Simulation summary

Crystal; Symmetry; Case; Theory; Average volume per atom [Å3/atom]; expt.
matlockite-type SrFBr; P4/nmm; -; r2SCAN meta-GGA; 22; -
Rb2ScAgCl6; P4/mmm; -; PET-OMat-S (machine-learned potential); 30; -
trigonal InTlNSb; P3m1; -; PBE+D3(BJ); 24; -
orthorhombic TiW; Cmmm; ε_biax = -3% in the (001) plane; DFT (PBEsol); 15; -
tetragonal BiSmCuO4; I4mm; -; PET-OMat-S (machine-learned potential); 14; -
21R-silicon carbide; -; -; MACE-MPA-0 (machine-learned potential); 11; SiC (P3m1): volume = 10.33 Å³/atom (diffraction)
monoclinic GeSi2N4; Pm; ε_biax = +1% in the (001) plane; PET-MAD-S 1.6 (machine-learned potential); 11; -
monoclinic Cd2HfSiN4; Pc; -; DFT (PBE); 14; -